Computed values

crystal & space group & system & experiment & theory & result \\
\hline
GaAl3P3As & Pm & - & - & DFT (LDA) & volume per atom 20.6 Å3/atom \\
Ca4Sc2Ga4O13 & I-42m & - & - & AM05 & average electron effective mass 0.48 m₀ \\
tetragonal Ta$_{5}$Fe & P4/mmm & - & - & r2SCAN+rVV10 & DOS within ~0.2 eV of E$_{F}$ 0.836 states/eV per atom; degree of spin polarisation around E$_{F}$ 4.74 %; maximum atom-resolved spin moment 1.682 Bohr magnetons \\
monoclinic CaPbCdO$_{2}$ICl & Cm & - & - & MACE-MPA-0+D3(BJ) (machine-learned potential) & polycrystalline transverse sound velocity 1.774 km/s; Θ$_{D}$ (elastic) 207.6 K \\
rhombohedral Hg$_{4}$ZnSSe$_{4}$ & R3m & fixed Cd$_{4}$ZnSSe$_{4}$ cell & - & PBE0 & calculated E$_{gap}$ 0.76 eV \\
SrHe2TiF6 & Fm-3m & on the lattice of CaHe2TiF6 & - & r2SCAN+D3(BJ) & calculated E$_{gap}$ 5.83 eV \\
hexagonal BAs & P6$_{3}$/mmc & - & BAs (F-43m): volume = 13.63 Å³/atom (diffraction) & DFT-r2SCAN & volume per atom 12.4 Å3/atom \\
SrGa2 & P6/mmm & on the lattice of LaGa2 & - & DFT-PBEsol & DOS within ~0.2 eV of E$_{F}$ 0.602 states/eV per atom; average v$_{F}$ 4.331 10⁵ m/s; directionally averaged bare plasma frequency 3.930 eV; free-carrier plasma energy in the ab plane 4.057 eV; unscreened plasma frequency along c 3.664 eV; orientationally averaged ρλ figure of merit 17.41 10⁻¹⁶ Ω m² \\